[r2SCAN meta-GGA] diyttrium carbide electride [R-3m], (11-20) surface, film thickness 5.3 Å: work function = 2.98 eV [experimental value: Y2C (R-3m): work function 2.9 eV (polycrystal, photoelectron spectroscopy)]
[DFT (PBEsol)] CrSi2-type tantalum digermanide, (0001) surface, film thickness 11.2 Å: work function = 4.39 eV
[r2SCAN+rVV10] MnPtSb, (110) film, t ≈ 11 Å, outermost Mn atoms replaced with Re: work function = 4.91 eV
[r2SCAN meta-GGA] rhombohedral RuRh [R-3m], (11-20) surface, film thickness 8.1 Å: work function = 4.29 eV
[DFT (PBEsol)] orthorhombic iron diantimonide [Pnnm], (110) surface, film thickness 8.6 Å (remark: doubtful): work function = 4.27 eV
[DFT-LDA] monoclinic TiSnS4 [P2/m], sheet, 2-layer stack: work function = 6.35 eV
[DFT-LDA] monoclinic GaAl5As6 [C2/m], (100) surface, film thickness 6.7 Å: work function = 4.70 eV
[rev-vdW-DF2] monoclinic Nb3MoS8 [Cm], sheet, 2-layer stack: work function = 6.25 eV
[r2SCAN meta-GGA] monoclinic FeMoSi2 [P2_1], (100) surface, film thickness 9.3 Å (remark: doubtful): work function = 3.86 eV
[DFT (PBE)] Ni [Fm-3m], (110) surface, 4.9 Å film: work function = 4.15 eV [experimental value: work function 5.04 eV (fcc, single crystal, (110) face, photoemission)]
[r2SCAN+rVV10] NiAl [R-3m], (10-10) surface, 3.9 Å film: work function = 4.55 eV [experimental value: NiAl (CsCl structure (B2), Pm-3m): work function 4.81 eV ((110) face, photoemission low-energy cutoff)]
[PW91] monoclinic TiIrO4 [P2_1/c], (010) surface, film thickness 4.6 Å: work function = 6.25 eV
[WC] rhombohedral Fe3Ni2 [R-3m], (0001) surface, film thickness 8.1 Å: work function = 3.41 eV
[DFT (PBEsol)] orthorhombic FeCoB [Fmmm], (110) surface, film thickness 7.1 Å: work function = 4.56 eV
[RPBE] PdAg2, (001) film, ~9 Å thick ({110} of the parent cubic lattice), outermost Ag replaced by Au: work function = 4.73 eV
[WC] NbP [I41md], (110) surface, 5.9 Å film: work function = 3.86 eV